First-principles data

Formula	Symmetry	Functional	Remark	Longitudinal speed of sound in a polycrystal [km/s]	Transverse speed of sound in a polycrystal [km/s]	Elastic Debye temperature [K]	observed
Ru2 Ta1 Ti1	Fm-3m	PET-OMAD-S (machine-learned potential)	-	5.261	2.522	343.5	-
Ge-II	-	DFT (PBE)	-	4.322	2.385	295.1	Ge (Fd-3m): longitudinal speed of sound 5.41 km/s, transverse speed of sound 3.1 km/s (293 K), Debye temperature 375 K (single crystal, from elastic constants, measured elastic constants)
Cs2 Hg1 Se1	Fm-3m	PET-OMAD-S+D3(BJ) (machine-learned potential)	-	2.293	1.232	125.5	-
double perovskite Cs2AgInBr6	Fm-3m	DFT (PBEsol)	doubtful	2.777	1.196	126.1	-
diamond (C)	-	rev-vdW-DF2	-	17.92	12.14	2209	longitudinal speed of sound 18.21 km/s (diamond, derived from measured elastic constants), transverse speed of sound 12.8 km/s (diamond), Debye temperature 2230 K (compiled low-temperature limit)
clausthalite (PbSe)	-	r2SCAN meta-GGA	-	3.363	1.916	205.5	longitudinal speed of sound 3200 m/s (300 K, ultrasonic pulse-echo), transverse speed of sound 1760 m/s (NaCl type), Debye temperature 138 K (cubic, single crystal)
Bi1 Co2 Ti1	Fm-3m	r2SCAN meta-GGA	doubtful: the cell is unstable against strain in DFT	4.538	2.326	314.2	-
B20 CoSi	P213	r2SCAN meta-GGA	-	7.885	4.388	661.7	Debye temperature 510 K (calorimetric)